Task: estimate the HSE03 result for Cl substituting for Br in CuGaBr4 (I-4) (1 in 20).
Answer: calculated widest gap near the Fermi level 3.280 eV and calculated gap between filled and empty levels 3.280 eV

Q: What does r2SCAN give for NbSeO5 (#1)?
A: The calculated widest gap near the Fermi level is 3.252 eV and the calculated gap between filled and empty levels is 3.252 eV.

Task: estimate the HSE12s result for SrRh2P2 (#154).
Answer: calculated widest gap near the Fermi level 0.490 eV and calculated gap between filled and empty levels 0.490 eV

Task: estimate the PBEsol result for Cs_Ba in BaHgSnS4 (#40) (1 in 4).
Answer: calculated widest gap near the Fermi level 1.836 eV and calculated gap between filled and empty levels 0.000 eV
Measurements on undoped BaHgSnS4 (Ama2) find a band gap of 2.77 eV (powder).

Task: estimate the HSE06 result for ordered Ge0.125Si0.875 (#1).
Answer: calculated widest gap near the Fermi level 1.132 eV and calculated gap between filled and empty levels 1.132 eV

Task: estimate the DSH result for Pb_Mg in CaIrO3-type magnesium metagermanate (1 in 6).
Answer: calculated widest gap near the Fermi level 3.665 eV and calculated gap between filled and empty levels 3.665 eV
Measurements on undoped MgGeO3 (Pbca) find an optical gap of 5.68 eV (polycrystal, 295 K, diffuse reflectance).

Q: What does HISS give for Se_Te (next to 1 Cd and 3 Zn) in Cd2Zn2S3Te (#156) (1 in 6) (remark: doubtful)?
A: The calculated widest gap near the Fermi level is 0.757 eV.

Q: What does AM05 give for Y3InO6 (R-3)?
A: The calculated widest gap near the Fermi level is 3.671 eV and the calculated gap between filled and empty levels is 3.671 eV.
Experimentally, Y1.5In0.5O3 (alloy, Ia-3) has a band gap of 4.7 eV (film, UV-vis transmission).

Q: What does r2SCAN+D3(BJ)-ATM give for As substituting for S (site 5 of 5) in Mg3Zn5S5Te3 (P3m1) (1 in 15)?
A: The calculated widest gap near the Fermi level is 1.160 eV and the calculated gap between filled and empty levels is 0.000 eV.

Q: What does HSE06 give for Mg_Hf in m-hafnium(IV) oxide (25% Mg)?
A: The calculated widest gap near the Fermi level is 3.235 eV, the calculated gap between filled and empty levels is 0.196 eV, the net spin moment of the cell is 2 μB and the largest spin moment on one atom is 0.646 μB.
Experimentally, undoped HfO2 (monoclinic, P21/c) has a band gap of 5.7 eV.

Task: estimate the DD-RSH-CAM result for V_S^{0} (next to 1 Cd and 3 Zn) in Cd2Zn3S2Te3 (#160) (30-atom cell).
Answer: calculated widest gap near the Fermi level 2.140 eV and calculated gap between filled and empty levels 2.140 eV

Task: estimate the r2SCAN+rVV10 result for Mo4S2Se3Te3 (#1).
Answer: calculated widest gap near the Fermi level 0.829 eV and calculated gap between filled and empty levels 0.829 eV

Q: What does HISS give for NaScS2 (#166)?
A: The calculated widest gap near the Fermi level is 3.252 eV and the calculated gap between filled and empty levels is 3.252 eV.

Task: estimate the HSE06 result for Si_As (next to 2 Al and 2 In) in In2AlAs3 (#20) (1 in 12).
Answer: calculated widest gap near the Fermi level 0.986 eV and calculated gap between filled and empty levels 0.000 eV

Task: estimate the HSE06 result for Pt_Mg (site 2 of 2) in dimagnesium silicate (Mg2SiO4) (#164) (6.25% Pt).
Answer: calculated widest gap near the Fermi level 3.144 eV, calculated gap between filled and empty levels 3.144 eV, net spin moment of the cell 2 μB and largest spin moment on one atom 1.340 μB
When undoped Mg2SiO4 (forsterite, Pnma) is measured, the band gap is 8.7 eV (300 K, normal-incidence specular reflectance).

Q: What does HSE06 give for Cl substituting for O (2-fold site) in MgVO3 (Cmcm) (1 in 18)?
A: The calculated widest gap near the Fermi level is 3.276 eV, the calculated gap between filled and empty levels is 3.276 eV, the net spin moment of the cell is 7 μB and the largest spin moment on one atom is 1.569 μB.

Q: What does optB88-vdW give for Co_Fe in sodium ferrite (NaFeO2) (#7) (1 in 8) (remark: doubtful)?
A: The calculated widest gap near the Fermi level is 0.822 eV.

Task: estimate the HSE06 result for As substituting for Te (next to 2 Cd and 2 Mg) in MgCd3Te4 (Amm2) (1 in 16).
Answer: calculated widest gap near the Fermi level 1.773 eV and calculated gap between filled and empty levels 0.000 eV

Task: estimate the optB88-vdW result for H_O in mercury monoxide (HgO) (#154) (3.7% H).
Answer: calculated widest gap near the Fermi level 1.271 eV and calculated gap between filled and empty levels 0.000 eV
Experiment gives undoped HgO (Pnma) a band gap of 1.9 eV (powder).

Q: What does PBEsol give for F substituting for O (site 1 of 3) in BaGaTaO5 (C2/c) (1 in 20)?
A: The calculated widest gap near the Fermi level is 3.530 eV and the calculated gap between filled and empty levels is 0.000 eV.

Q: What does PBEsol give for Te_Cd in chalcopyrite cadmium silicon diarsenide (1 in 8)?
A: The calculated widest gap near the Fermi level is 0.249 eV and the calculated gap between filled and empty levels is 0.249 eV.
When undoped CdSiAs2 (chalcopyrite, I-42d) is measured, the band gap is 1.6 eV (298 K).

Q: What does CAM-B3LYP give for Tl_i^{0} in pseudo-hollandite TlCr5Se8 (28-atom cell) (remark: doubtful)?
A: The calculated widest gap near the Fermi level is 1.595 eV.

Q: What does HISS give for I_At (2-fold site) in a sheet of LaAt3 (1 in 24)?
A: The calculated widest gap near the Fermi level is 2.928 eV and the calculated gap between filled and empty levels is 2.928 eV.

Q: What does HSE06 give for Tl_Ga in chalcopyrite CGSe (1 in 8)?
A: The calculated widest gap near the Fermi level is 1.039 eV and the calculated gap between filled and empty levels is 1.039 eV.
Experimentally, undoped CuGaSe2 (chalcopyrite, I-42d) has a band gap of 1.73 eV (low temperature).

Task: estimate the r2SCAN result for fergusonite lanthanum orthoniobate.
Answer: calculated widest gap near the Fermi level 4.320 eV and calculated gap between filled and empty levels 4.320 eV
Measurements on it find a band gap of 4.35 eV (monoclinic fergusonite, powder, UV-vis diffuse reflectance).

Q: What does HSE06 give for V_Nb^{0} in KAl2NbO6 (#15) (40-atom cell)?
A: The calculated widest gap near the Fermi level is 2.170 eV, the calculated gap between filled and empty levels is 0.228 eV, the net spin moment of the cell is 5 μB and the largest spin moment on one atom is 0.943 μB.

Task: estimate the r2SCAN+D3(BJ)-ATM result for copper tetraborate (CuB4O7) (#63).
Answer: calculated widest gap near the Fermi level 4.467 eV and calculated gap between filled and empty levels 1.542 eV

Task: estimate the r2SCAN result for As_Ge in SrInGeH (#156) (1 in 9).
Answer: calculated widest gap near the Fermi level 0.658 eV and calculated gap between filled and empty levels 0.000 eV

Task: estimate the DD-r2SCANH result for Gd3YO6 (#148).
Answer: calculated widest gap near the Fermi level 6.296 eV, calculated gap between filled and empty levels 6.296 eV and largest spin moment on one atom 6.944 μB

Task: estimate the r2SCAN+D3(BJ) result for Hf2ZrSn2Se10 (#164).
Answer: calculated widest gap near the Fermi level 0.714 eV and calculated gap between filled and empty levels 0.714 eV

Q: What does MS0 give for Sr3MgV2O9 (#164)?
A: The calculated widest gap near the Fermi level is 1.676 eV and the calculated gap between filled and empty levels is 1.676 eV.

Q: What does M06-SX give for GaSI (#31)?
A: The calculated widest gap near the Fermi level is 2.393 eV and the calculated gap between filled and empty levels is 2.393 eV.